First-principles data

Ba5ZnCd5 (Amm2), +1% biaxial strain in the (001) plane by HSE -> cell volume per atom 37.0 Å^3/atom
FeGe2 (I4/mcm) by MACE-MPA-0 (machine-learned potential) -> cell volume per atom 14.6 Å^3/atom
orthorhombic NiCo₅ (Cmmm), ε_[100] = +0.8%, uniaxial by EAM (force field) -> cell volume per atom 11.1 Å^3/atom
tetragonal SnPt₆Ta (P4/mmm) by MACE-MPA-0 (machine-learned potential) -> cell volume per atom 16.3 Å^3/atom
Sc5Fe4Pd (P4/mmm) by GGA-PBEsol -> cell volume per atom 15.2 Å^3/atom
hexagonal Al₃Zn₂NiY₃ (P6̄2m), ε_[0001] = +2%, uniaxial by GGA-PBEsol -> cell volume per atom 19.0 Å^3/atom
trigonal ZnMnS₂ (P3m1), spins antiparallel between neighbouring (0001) planes by GGA-PBEsol -> cell volume per atom 20.1 Å^3/atom
MnFe4Pt3 (Pm), +1% biaxial strain in the (001) plane by GGA-PBEsol -> cell volume per atom 12.8 Å^3/atom
tetragonal CoTaHfSi₂ (I4̄m2) by LDA (remark: doubtful) -> cell volume per atom 14.9 Å^3/atom
rhombohedral AlIn₆As₆P (R3m) by SevenNet-l3i5 (machine-learned potential) -> cell volume per atom 28.3 Å^3/atom
Pd4CuNiIn6 (I4/mmm) by GGA-PBEsol -> cell volume per atom 16.6 Å^3/atom
monoclinic AgPt₂Ni₃ (Cm) by GGA-PBEsol -> cell volume per atom 13.2 Å^3/atom
monoclinic Cu₆Ba₃SiGe₂ (C2/c) by PET-OMAD-S (machine-learned potential) -> cell volume per atom 21.2 Å^3/atom
trigonal Au₂GeSe₃ (P31m) by GGA-PBEsol -> cell volume per atom 25.5 Å^3/atom
tetragonal Ni₂VZrSi₄ (P4mm) by GGA-PBEsol -> cell volume per atom 13.5 Å^3/atom
cubic Cu₄PtNb (F4̄3m), +3.6% (001) biaxial strain by PET-MAD-S 1.6 (machine-learned potential) -> cell volume per atom 13.4 Å^3/atom
monoclinic HfAl₂BaO₆ (P2₁/c), under an applied pressure of 2.5 GPa by r²SCAN -> cell volume per atom 13.2 Å^3/atom
D03 Fe₃Ge, +1% (110) biaxial strain by MACE-MPA-0 (machine-learned potential) -> cell volume per atom 12.1 Å^3/atom; vs experiment: unstrained Fe3Ge (P63/mmc): volume = 12.21 Å³/atom (diffraction)
trigonal Sn₆SiC (P3m1) by mBEEF -> cell volume per atom 28.3 Å^3/atom
Hf4VRuN4 (Cm) by HSE -> cell volume per atom 12.4 Å^3/atom
tetragonal Pd₅CoSi₃ (I4̄m2) by PET-OMat-S (machine-learned potential) -> cell volume per atom 15.0 Å^3/atom
cubic InPd₃ (Pm3̄m), +1.2% (110) biaxial strain by r²SCAN -> cell volume per atom 16.3 Å^3/atom
Ag2CuRu2 (I4/mmm) by SevenNet-0 (machine-learned potential) -> cell volume per atom 15.3 Å^3/atom
trigonal Pb₇Nb₁₀ (P3̄1m) by GGA-PBEsol -> cell volume per atom 20.6 Å^3/atom